Simulation summary

formula & space group & case & theory & remark & result & measured \\
\hline
BaPbTi2O6 & Amm2 & - & DFT-PBEsol & - & density 7.122 g/cc; mean nearest-neighbour (NN) spacing 2.031 Å; lattice parameter along the a axis 7.845 Å; lattice parameter b 5.620 Å; lattice parameter c 5.672 Å; average Ti-site bond length (6 nearest neighbors) 1.991 Å & - \\
TaSSe & P63mc & at 1 GPa & r2SCAN+D3(BJ) & - & average DOS within approximately ±0.2 eV of the Fermi level 0.780 states/eV per atom & - \\
SiSn & No. 69 & -2.4% biaxial strain in the (010) plane & PET-OMat-S (machine-learned potential) & without LO-TO splitting & ω$_{max}$(Γ) 432 cm-1 & - \\
NiPS$_3$ & No. 12 & - & LDA+U & - & maximum site-projected spin moment 1.498 μB & ordered moment = 1.05 μB (monoclinic layered honeycomb, for Ni, quoted from earlier experiment) \\
Mg$_2$Cu$_4$S$_3$Se$_3$ & No. 156 & - & DFT-r2SCAN & - & density 4.310 g/cc; mean nearest-neighbour (NN) spacing 2.330 Å; lattice parameter along the a axis 3.855 Å; lattice parameter c 19.03 Å; average Cu-site bond length (4 nearest neighbors) 2.318 Å & - \\
NbSi$_3$C$_4$ & No. 156 & - & GFN1-xTB (tight binding) & - & cell volume per atom 11.9 Å3/atom & - \\
MnFeB$_8$ & No. 10 & +0.75% shear strain between [100] and [010] & DFT-PBE & doubtful & average DOS within approximately ±0.2 eV of the Fermi level 0.190 states/eV per atom; spin polarisation of the electronic states near the Fermi level -12.31 % & - \\
Sr$_3$Hf$_2$ZrO$_9$ & No. 164 & - & DFT-PBE & - & calculated E$_{gap}$ 3.61 eV & - \\